Computed values

Cs2NaLiZn2Se4 [C222] | HSE06 | volume per atom 27.7 Å³ per atom
BeCdSn2Bi4 [#82] | HSE06 | volume per atom 34.2 Å³ per atom
In5As3O3 [#25] | PBEsol | volume per atom 25.3 Å³ per atom
Cu3Ti [#225] | LDA | volume per atom 12.0 Å³ per atom
Ni2AuIn [#123] | LAK | volume per atom 15.3 Å³ per atom
LiAlO2 [#122] | optB88-vdW | volume per atom 10.2 Å³ per atom [experimental value: LiAlO2 (P41212): volume 10.43 Å³/atom (345 K, diffraction)]
CaBeZnTe3 [#156] | HSE06 | volume per atom 30.8 Å³ per atom
ReRh2 [#71] | HISS | volume per atom 13.5 Å³ per atom
ScAsS2 [#1] | r2SCAN | volume per atom 24.2 Å³ per atom
Ni2In-type MnCoGe | r2SCAN | volume per atom 12.7 Å³ per atom
Be2Zn2STe3 [#25] | PET-MAD-S 1.6 (machine-learned potential) | volume per atom 23.2 Å³ per atom
BAlNAs [#160] | PET-OMat-S (machine-learned potential) | volume per atom 12.6 Å³ per atom
Si3Ge7 [#160] | PBEsol | volume per atom 21.9 Å³ per atom
In2Au3Sb5 [#160] | PET-OMAD-S (machine-learned potential) | volume per atom 30.7 Å³ per atom
CdHgTe2 [P-4m2], 2 + 2 superlattice | r2SCAN+D3(BJ)+SOC | volume per atom 34.5 Å³ per atom
Zr3Rh6Fe2Co [#12] | r2SCAN (remark: not the ground state; doubtful) | volume per atom 15.2 Å³ per atom
YScIn2N4 [#10], -1.2% biaxial strain in the (001) plane | PBEsol | volume per atom 12.4 Å³ per atom
pyrochlore Sc2Si2O7 [#227], -1% biaxial strain in the (111) plane | r2SCAN | volume per atom 9.0 Å³ per atom [experimental value: unstrained Sc2Si2O7 (C2/m): volume 11.47 Å³/atom (diffraction)]
Ti4Co2Al3Ga3 [#139] | PET-OMat-S (machine-learned potential) | volume per atom 14.6 Å³ per atom
NaMgP [#129] | PET-MAD-S 1.6 (machine-learned potential) | volume per atom 21.2 Å³ per atom
ZrTiMoN3 [#44] | HSE06 | volume per atom 10.3 Å³ per atom
Pb3Sn2SeTe4 [I4mm], +2.4% uniaxial strain along [100] | r2SCAN+rVV10 | volume per atom 32.6 Å³ per atom
YCuPdIn [#216] | PBEsol | volume per atom 18.3 Å³ per atom
LaCu2Ga [#166] | AM05 | volume per atom 18.9 Å³ per atom